Simulation summary

compound & symmetry & case & functional & result & lab value \\
\hline
HoMg$_{3}$Cu$_{2}$Ag$_{2}$ & Pn$\bar{3}$m, No. 224 & no spin & r²SCAN & formation energy -0.07 eV/atom & - \\
TlV$_{2}$Se$_{2}$ & I4/mmm, No. 139 & - & GGA-PBEsol & net magnetic moment 0.00 μB/atom & - \\
Ag$_{2}$PdO$_{2}$ & Immm, No. 71 & - & r²SCAN & density 8.63 g/cm³; energy above competing phases 33 meV/atom; cohesive energy 3.42 eV/atom & - \\
Te$_{2}$SO$_{7}$ & Pmn2$_{1}$, No. 31 & - & r2SCAN+rVV10 & volume 14.2 Å³/atom & volume = 14.33 Å³/atom (diffraction) \\
Li$_{7}$Si$_{2}$O$_{6}$(AsO$_{4}$) & Cm, No. 8 & element: Li, temperature: 800, vacancies: 2 & PET-MAD, by classical dynamics & activation energy of Li's diffusion with 2% of its sites empty, in dynamics under a universal potential 1.19 eV & - \\
KVMoF6 & P42/mmc & - & r2SCAN+U & density 3.53 g/cm³; energy above competing phases 28 meV/atom & - \\
K$_{4}$OCl$_{2}$ & I4/mmm, No. 139 & - & r²SCAN & volume 29.2 Å³/atom & - \\
LiSbS$_{2}$ & R$\bar{3}$m, No. 166 & - & rev-vdW-DF2 & net magnetic moment 0.00 μB/atom & - \\